Simulation summary

Within WC, trinickel aluminide (space group Fm-3m, #225) (at a pressure of 12 GPa) is found to have a V/N of 10.5 Å^3/atom.
tin (space group P63/mmc, #194) (+1.6% isotropic strain within the (11-20) plane) was studied in PBE, where its D(E) averaged from about 0.2 eV below to about 0.2 eV above E_F equals 0.050 states/eV per atom.
Within PBE, GeCSi10 (space group Cm, #8) (+1.12% [010]/[001] shear strain) is found to have a wavenumber of the lowest-lying optical phonon at the Brillouin zone centre (negative if imaginary) of 105.0 cm-1.
Within PET-MAD-S 1.6 (machine-learned potential), ordered Cd0.25Zn0.75F2 (space group C2/m, #12) is found to have a formation energy from the elements of -2.58 eV/atom.
Within MACE-MPA-0 (machine-learned potential), ScLaO3 (space group C2/c) is found to have a V/N of 13.6 Å^3/atom. Experiment gives ScLaO3 (Pnma) a volume of 13.31 Å³/atom (diffraction).
Within MS2, Pb3Ge5 (space group P3m1, #156) is found to have a V/N of 29.2 Å^3/atom.
TaWN2 (space group P3m1) (+3% biaxial strain in the (11-20) plane) was studied in PBE, where its unit cell dimension a equals 3.104 Å, its c lattice constant equals 6.387 Å, its theoretical density equals 12.70 g/cm³, its avg. NN distance r_NN equals 2.017 Å, its minimum first-shell distance around W equals 2.002 Å and its maximum first-shell bond length around tungsten equals 2.150 Å.
Tl2VI6O18 (space group P-1, #2) was studied in PBE+U, where its largest atomic spin magnetic moment equals 1.020 μ_B.